Q: What does PET-OMAD-S+D3(BJ) (machine-learned potential) give for Ga<sub>3</sub>Se<sub>2</sub>S (Cm, monoclinic)?
A: The Voigt–Reuss–Hill shear modulus is 24.03 GPa and the VRH-averaged elastic modulus E is 59.81 GPa.

Task: estimate the PET-OMat-S (machine-learned potential) result for Ti<sub>2</sub>AgCu (P4mm, tetragonal).
Answer: bulk modulus B 117 GPa

Q: What does LDA give for SnSi<sub>7</sub> (I-42m, tetragonal)?
A: The bulk modulus B is 85 GPa.

Q: What does PBE+U give for SrCrSi2O7 (Cmcm)?
A: The enthalpy of formation is -2.94 eV atom⁻¹.

Task: estimate the PBE result for spinel CdIn<sub>2</sub>Se<sub>4</sub> ([111] axis strained uniaxially by +1.6%).
Answer: a-axis length 11.61 Å, theoretical density 5.591 g/cm³, nearest-neighbor distance averaged over all atoms 2.730 Å, d<sub>min</sub>(In–first shell) 2.790 Å, maximum first-shell bond length around indium 2.797 Å and average lateral strain -0.402 %
In the lab, unstrained CdIn2Se4 (tetragonal pseudocubic, P-42m) shows a density of 5.54 g/cm³.

Q: What does PBE give for cubic double perovskite Sr<sub>2</sub>ZnWO<sub>6</sub> (2 GPa)?
A: The mean atomic volume is 12.8 Å^3/atom.
Measurements on Sr2ZnWO6 (Fm-3m) at ambient pressure find a volume of 12.59 Å³/atom (diffraction).

Task: estimate the PET-MAD-S 1.6 (machine-learned potential) result for Au<sub>3</sub>InSn<sub>4</sub> (P-3m1, trigonal) (-2.25% equibiaxial strain in (11-20), other strain components zero).
Answer: elastic strain energy 9.804 meV per atom and direction-averaged in-plane stress σ<sub>ip</sub> (positive for tension) -3.058 GPa

Task: estimate the LDA result for Fe (Im-3m, cubic).
Answer: DOS within ~0.2 eV of E<sub>F</sub> 1.044 states/eV per atom, avg. Fermi velocity v<sub>F</sub> 4.201 10⁵ m/s, DOS spin polarization near E<sub>F</sub> 30.16 %, Voigt–Reuss–Hill shear modulus 115.8 GPa, VRH-averaged elastic modulus E 300.5 GPa and single-crystal elastic constant C11 351.6 GPa
Experiment gives it a shear modulus of 81.6 GPa (293 K), a Young's modulus of 211 GPa (ferrite (bcc), 293 K, dynamic technique) and a C11 of 237 GPa (α, single crystal).

Q: What does Vashishta (force field) give for wurtzite InP?
A: The bulk modulus B is 68 GPa.
In experiments on InP (F-43m), the bulk modulus is 71 GPa (from measured elastic constants).

Q: What does r2SCAN+D3(BJ) give for LaTe<sub>2</sub> (Pa-3, cubic) (remark: doubtful)?
A: The DOS within ~0.4 eV of E<sub>F</sub> is 0.852 states/eV per atom.

Task: estimate the LDA result for Co<sub>3</sub>Cu<sub>2</sub> (Immm, orthorhombic) ([100] axis strained uniaxially by -0.8%).
Answer: DOS within ~0.2 eV of E<sub>F</sub> 1.075 states/eV per atom, DOS spin polarization near E<sub>F</sub> -64.99 %, largest local spin magnetic moment μ<sub>spin</sub> 1.454 μB, elastic strain energy 0.615 meV per atom and σ (uniaxial, tension positive) -2.070 GPa

Q: What does MS2 give for Ru<sub>2</sub>CoNiAl<sub>4</sub> (R-3m, rhombohedral) (remark: doubtful: it includes the strain energy of another functional's geometry)?
A: The enthalpy of formation is -0.69 eV atom⁻¹.

Task: estimate the PBE result for NaAg<sub>3</sub>I<sub>4</sub> (P-43m, cubic).
Answer: static k value 6.4

Task: estimate the LDA result for SrPbSnTiO6 (I-4) (+0.75% biaxial strain in the (100) plane).
Answer: hole eff. mass (directional harmonic avg.) 1.206 mₑ, elastic strain energy 1.283 meV per atom and direction-averaged in-plane stress σ<sub>ip</sub> (positive for tension) 2.425 GPa

Q: What does PBEsol give for rock-salt CaSe?
A: The static k value is 12.0.
Measurements on it find a static permittivity of 7.8.

Task: estimate the PBEsol result for Sc<sub>3</sub>NbN<sub>4</sub> (Pm-3m, cubic) (at the lattice parameters of HfSc<sub>3</sub>N<sub>4</sub>).
Answer: minimum optical phonon frequency ω<sub>min</sub> at the Γ point (imaginary modes negative) 214.2 cm-1

Q: What does MACE-MPA-0+D3(BJ) (machine-learned potential) give for delafossite-type CuTaN<sub>2</sub>?
A: The mean atomic volume is 12.5 Å^3/atom.
Measurements on CuTaN2 (R-3m) find a volume of 12.38 Å³/atom (293 K, diffraction).

Task: estimate the HSE06 result for HgZnSiSe<sub>4</sub> (I-4, tetragonal).
Answer: computed direct gap E<sub>g</sub>,dir 2.207 eV

Q: What does r²SCAN give for HfTaMoC3 (P-3m1) (-0.75% uniaxial strain along [11-20])?
A: The DOS within ~0.4 eV of E<sub>F</sub> is 0.333 states/eV per atom, the elastic strain energy is 1.018 meV per atom and the σ (uniaxial, tension positive) is -3.685 GPa.

Task: estimate the PBE+D3(BJ) result for In2GaAlP2As2 (Pm) (Pm order with 46% unlike pairs) (remark: doubtful: it includes the strain energy of another functional's geometry).
Answer: configurational energy relative to the ordered Pm structure containing 62% unlike pairs 19.82 meV per atom

Task: estimate the PBE+D3(BJ) result for InGa<sub>5</sub>Al<sub>2</sub>Te<sub>8</sub> (P3m1, trigonal) (remark: doubtful: the gap is so narrow that the bands may be inverted).
Answer: conduction-band effective mass 0.34 mₑ

Task: estimate the PET-MAD-S 1.6 (machine-learned potential) result for TiVSi<sub>2</sub> (R-3m, rhombohedral).
Answer: mean atomic volume 15.2 Å^3/atom

Task: estimate the r²SCAN result for Zr3GeO8 (Pmmm) (+1% uniaxial strain along [010]).
Answer: conduction-band effective mass 0.38 mₑ

Q: What does PBEsol give for AgAlO<sub>2</sub> (Pna2<sub>1</sub>, orthorhombic) (+2.4% (010) biaxial strain)?
A: The mean atomic volume is 12.8 Å^3/atom.
In the lab, unstrained AgAlO2 (Pna21) shows a volume of 12.73 Å³/atom (diffraction).